How well do first-principles methods describe kagome FeSn (P6/mmm)?

Debye temperature
- calculated, r²SCAN: 324 K
- expt.: 311 K (calorimetric, low-temperature heat capacity)

Volume
- calculated, PBE: 18.03 Å³/atom
- calculated, r²SCAN: 18.37 Å³/atom
- calculated, the learned potential PET-OMATPES, at its own relaxed structure and not DFT's: 18.39 Å³/atom
- expt.: 18.15 Å³/atom (diffraction)

Band gap
- calculated, HSE06: 0.00 eV
- calculated, PBE: 0.00 eV
- calculated, r²SCAN: 0.00 eV
- expt.: 0 eV (metallic, no gap)

Resistivity at 300 K
- calculated, PBEsol: 30 μΩ cm
- calculated, phonons alone in PBEsol, with the spins held in order, at 300 K: 29.66 μΩ cm
- expt.: 75 μΩ cm (single crystal, along c, 295 K, low end of the abstract's range over current directions)
- expt.: 175 μΩ cm (single crystal, in the basal plane, 295 K, high end of the abstract's range over current directions)

Plasma energy
- calculated, r²SCAN: 4.89 eV
- expt.: 1.62 eV (single crystal, in the basal plane)